* Cs₃La₂NpSe₆ [C2/m, monoclinic]: r2SCAN+rVV10 mean atomic volume 35.2 A^3/atom
* Pt₂Ga₃ [P3̄m1, trigonal]: r2SCAN meta-GGA mean atomic volume 16.4 A^3/atom; vs lab value: volume 15.95 Å³/atom (diffraction)
* FeCoPt₂ [Pmm2, orthorhombic]: r2SCAN meta-GGA mean atomic volume 13.6 A^3/atom
* Y2ZrCo2 [P4/mbm]: r2SCAN meta-GGA mean atomic volume 20.6 A^3/atom
* Au2Cl13 [P-1]: r2SCAN+rVV10 mean atomic volume 25.7 A^3/atom
* Rb₃ZnBr₅ [Pnma, orthorhombic]: r2SCAN+rVV10 mean atomic volume 34.2 A^3/atom
* NaSr₂SbBr₈ [P2/m, monoclinic]: r2SCAN+rVV10 mean atomic volume 34.4 A^3/atom
* Fe₂Co₂Al [R3̄m, rhombohedral]: r2SCAN meta-GGA mean atomic volume 11.6 A^3/atom